Computed values

zinc-blende BP [F-43m] by PBE+D3(BJ) => volume 11.7 Å³ per atom [expt.: volume = 11.77 Å³/atom (diffraction)]